When Cr2Te4O11 in P21/c, No. 14 is calculated with r2SCAN+U, the formation energy is -1.52 eV per atom. We ran DFT-HSE06 on intermetallic CsKPt in Pnma, No. 62 and found that its calculated band gap is 2.15 eV. When intermetallic ZrMnRh2 in Fm-3m, No. 225 is calculated with DFT-r2SCAN, the bulk modulus is 178 GPa. We ran DFT-r2SCAN on Mn3S4 (manganese sulfide) in P-1, No. 2 and found that its formation energy is -0.95 eV per atom. We ran r2SCAN+U on FeInF6 (iron indium fluoride) in R-3, No. 148 and found that its formation energy is -2.72 eV per atom. When MgMnO3 (magnesium manganese oxide) in R3c, No. 161 is calculated with DFT-r2SCAN, the calculated band gap is 1.43 eV. When Co2Ge3Se8 in I-4, No. 82 is calculated with DFT-r2SCAN, the calculated least direct gap is 0.86 eV. When Cu2B2S3 in R-3c, No. 167 is calculated with DFT-PBE, the magnetic moment is 0.00 μB per atom. When KCaAs in P-6m2 is calculated with r2SCAN+rVV10, the volume is 35.7 Å³ per atom. We ran DFT-HSE06 on Cs3Sc2Sb3 (cesium scandium antimonide) in C2/m, No. 12 and found that its calculated least direct gap is 1.61 eV. When FeNiSi in P63/mmc (compare: mixture) is calculated with RPBE against the same mixture, the energy in RPBE above the mixture of its competing phases is 55 meV per atom. When Fe3O3Br2 in Immm, No. 71 is calculated with r2SCAN+rVV10, the density is 4.89 g/cm³, the energy above competing phases is 108 meV/atom, the cohesive energy is 4.52 eV/atom and the states at Fermi level is 0.25 per eV per atom. We ran DFT-r2SCAN on intermetallic LuFeGa in Ama2, No. 40 and found that its volume is 17.0 Å³ per atom. We ran r2SCAN+rVV10 on KTlSe2 (potassium thallium selenide) in I4/mcm, No. 140 and found that its magnetic moment is 0.00 μB per atom. In experiments on CsCuCl3 (P6122), the ordered moment is 0.58 μB (for Cu, at 4.2 K, by neutron diffraction, on a single crystal). When CsCuCl3 in P6122 is calculated with r2SCAN+rVV10 (remark: the magnetic order is undecided), the largest atomic moment is 0.58 μB and the magnetisation is 0.09 T. When BiSmPo in P4/nmm, No. 129 is calculated with r2SCAN+rVV10, the volume is 31.5 Å³ per atom. We ran r2SCAN+U on K13Fe4O17 (potassium iron oxide) in P-1, No. 2 and found that its largest atomic moment is 2.33 μB. We ran DFT-r2SCAN on MnPt(CN)2 in Cmcm and found that its volume is 12.2 Å³ per atom. When NiMnO6H6 in P1, No. 1 is calculated with r2SCAN+U+rVV10, the largest atomic moment is 2.72 μB, the magnetisation is 0.60 T and the lead of parallel spins over the best other order is 2 meV per magnetic atom. When K2PdBr2Cl2 in C2 is calculated with an optimally tuned hybrid (PBE-based, with a spin-orbit correction), the calculated excess of the least direct gap over the band gap, by the optimally tuned hybrid is 0.03 eV. When PH2F3 in P1, No. 1 is calculated with r2SCAN+D4, the formation energy is -1.70 eV per atom. When BiMnNbO6 (bismuth manganese niobium oxide) in P312, No. 149 (pH: 0) is calculated with derived from a Pourbaix diagram (r2SCAN, with tabulated energies of ions and oxides), the largest driving force per Mn atom to decompose in water at pH 0 from 1.23 to 1.8 V is 0.97 eV. We ran DFT-r2SCAN on Cs2HfS3 in C2/m and found that its density is 3.94 g/cm³ and its cohesive energy is 4.45 eV/atom. We ran HSE06 with spin-orbit coupling on ordered Cs0.25K0.75F in I4132, No. 214 and found that its excess of the least direct gap over the band gap by HSE06 with spin-orbit coupling is 0.00 eV and its narrowing of HSE06's band gap by spin-orbit coupling is 0.03 eV. Experimentally, AgAsS2 (R-3) has a volume of 21.44 Å³/atom (diffraction). When AgAsS2 in P21, No. 4 is calculated with DFT-PBE, the volume is 23.2 Å³ per atom. We ran r2SCAN+U+rVV10 on Li2MnCl4 in I4/mmm and found that its density is 2.61 g/cm³ and its energy above competing phases is 22 meV/atom. When Ca2HgSn in Fm-3m is calculated with DFT-PBE, the magnetic moment is 0.00 μB per atom. We ran DFT-HSE06 on CuZnAl4Sb5 (copper zinc aluminum antimonide) in I-4, No. 82 and found that its calculated band gap is 0.75 eV. When Fe2Co2Zn in R-3m is calculated with DFT-r2SCAN, the formation energy is -0.08 eV per atom. We ran DFT-r2SCAN on intermetallic MgSn in Fm-3m, No. 225 and found that its magnetic moment is 0.00 μB per atom. We ran r2SCAN+U on Fe2Ni3GeO8 in R3m, No. 160 and found that its formation energy is -1.58 eV per atom. When Na2Ni(SeO4)2·2H2O in P-1, No. 2 is calculated with r2SCAN+U+rVV10, the formation energy is -1.25 eV per atom.